compound & space group & system & experiment & method & remark & result \\
\hline
CaNi3B & P4mm & on the lattice of CaPt3B & - & DFT (PBEsol) & doubtful: a control may not isolate what it is meant to, or may not be quite as described & lowest optical phonon at the zone centre (negative if imaginary) 110.2 cm⁻¹ \\
CrMo$_{3}$Ru$_{2}$ & R$\bar{3}$m & - & - & hybrid DFT (HSE06) & doubtful & density of states within about 0.2 eV of the Fermi level 0.518 states/eV per atom \\
SrAu$_{3}$Zn$_{2}$ & P6/mmm & - & - & DFT (r2SCAN) & - & resistivity at 300 K 14.1 μΩ cm \\
VInBiF6 & P3 & - & - & mBJ & - & largest spin moment on one atom 2.765 μB \\
RbNaZn$_{2}$P$_{2}$ & P$\bar{3}$m1 & - & - & r2SCANh & - & calculated band gap 1.83 eV \\
L21 Co$_{2}$FeAl & - & -0.75% uniaxial strain along [111] & unstrained Co2FeAl (L2_1, Fm-3m): saturation moment per atom 1.32 μB (4 K) & hybrid DFT (HSE06) & - & magnetic moment 1.26 μB/atom \\
ceria (CeO$_{2}$) & - & +1% biaxial strain in the (001) plane & unstrained CeO2 (fluorite, Fm-3m): highest zone-centre phonon 465 cm⁻¹ & DFT (r2SCAN) & without LO-TO splitting & highest zone-center phonon 441 cm-1 \\
Au$_{3}$AgZn$_{4}$ & R$\bar{3}$m & - & - & DFT (r2SCAN) & - & formation energy -0.19 eV/atom \\
MoTiSiGe$_{3}$ & C2 & - & - & DFT (r2SCAN) & - & lattice constant a 4.840 Å; lattice constant b 8.612 Å; lattice constant c 4.958 Å; density 7.174 g/cm³; mean distance to the nearest neighbour 2.562 Å; mean distance from Mo to its 14 nearest neighbours 2.899 Å \\
Ti$_{2}$Co$_{2}$Cu & Immm & - & - & PET-OMat-S (machine-learned potential) & - & bulk modulus 155 GPa \\
SiMoO5 & C2/c & - & - & r2SCAN+D3(BJ) & - & formation energy -2.37 eV/atom \\
SnHfO$_{3}$ & R3m & - & - & DFT (PBEsol) & - & static dielectric constant 25.3 \\
TaAgGe$_{2}$ & P4/nmm & - & - & LDA (VWN) & - & density of states within about 0.2 eV of the Fermi level 0.341 states/eV per atom \\
ordered Sc$_{0.5}$Al$_{0.5}$N & P3m1 & -1% biaxial strain in the (11-20) plane & - & DFT (LDA) & - & calculated smallest direct gap 3.117 eV \\
Cu$_{3}$Sn & I4/mmm & - & - & MACE-MPA-0 (machine-learned potential) & - & lowest optical phonon at the zone centre (negative if imaginary) 103.1 cm⁻¹ \\
NbF$_{2}$Cl$_{2}$ & P2/c & at 4.5 GPa & - & hybrid DFT (HSE06) & - & calculated band gap 0.00 eV \\
Ta$_{2}$W$_{2}$Nb & C2/m & - & - & hybrid DFT (HSE06) & - & formation energy -0.04 eV/atom \\
Ba$_{2}$AuSi & R3m & - & - & DFT (r2SCAN) & - & volume 39.6 Å³/atom \\
Ca$_{4}$Sn$_{2}$Te$_{7}$Se & Pm & - & - & r2SCAN+SOC & - & formation energy -1.10 eV/atom \\
MoTi$_{3}$C$_{2}$Si$_{2}$ & Pmm2 & - & - & DFT (PBEsol) & - & formation energy -0.29 eV/atom \\
Fe5Al4Si & P4/mmm & +3% biaxial strain in the (110) plane, other dimensions held & - & DFT (PBEsol) & - & density of states within about 0.2 eV of the Fermi level 1.082 states/eV per atom; spin polarisation near the Fermi level -64.10 %; largest spin moment on one atom 0.813 μB; energy relative to the unstrained cell 28.36 meV/atom; mean in-plane stress, positive in tension 12.41 GPa \\
InAsO4 & Cmmm & - & - & DFT (r2SCAN) & - & electron effective mass 0.20 m_e \\
TiRuAl$_{2}$ & Fm$\bar{3}$m & - & - & N12 & - & density of states within about 0.2 eV of the Fermi level 1.161 states/eV per atom; mean Fermi velocity 2.291 10⁵ m/s; spin polarisation near the Fermi level 51.93 %; largest spin moment on one atom 0.356 μB \\
CoPd$_{2}$Si$_{6}$ & P$\bar{3}$m1 & - & - & PET-OMat-S (machine-learned potential) & doubtful: it relaxed to a cell whose proportions differ from the given one's by over 8% & elastic constant C44 38.86 GPa; Poisson's ratio (Hill average) 0.369; longitudinal speed of sound in a polycrystal 5.864 km/s; transverse speed of sound in a polycrystal 2.672 km/s; elastic Debye temperature 363.4 K \\
CdZn$_{4}$Se$_{4}$Te & R3m & +1.6% biaxial strain in the (11-20) plane, other dimensions held & - & DFT (r2SCAN) & - & mean distance to the nearest neighbour 2.525 Å; shortest distance from Te to its first shell of neighbours 2.665 Å; longest distance from Te to its first shell of neighbours 2.760 Å \\
Ag$_{2}$CdSnBr$_{6}$ & R3 & on the lattice of Na2CdSnBr6 & - & GW (G0W0@r2SCAN) & - & calculated smallest direct gap 3.776 eV \\
K2NiF4-type Ca2SiO4 & I4/mmm & - & - & GLLB-SC & - & calculated smallest direct gap 8.742 eV \\
chalcopyrite CuAlS2 & I-42d & - & band gap 3.4 eV & DSH & - & calculated band gap 3.90 eV \\
NiAu$_{2}$CuSn$_{2}$ & Immm & at 16 GPa & - & vdW-DF & - & volume 17.0 Å³/atom \\
Fe$_{2}$Co$_{3}$Sn & P$\bar{3}$m1 & on the lattice of Fe2Co3Ge & - & HSEsol & - & calculated band gap 0.00 eV \\
CaAg$_{2}$Se$_{2}$ & P$\bar{3}$m1 & - & - & DFT (PBEsol) & - & volume 22.2 Å³/atom \\
ordered Cd$_{0.25}$Zn$_{0.75}$Te & P$\bar{4}$m2 & +1.6% biaxial strain in the (001) plane, other dimensions held & - & DFT (PBEsol) & doubtful & static dielectric constant 12.2 \\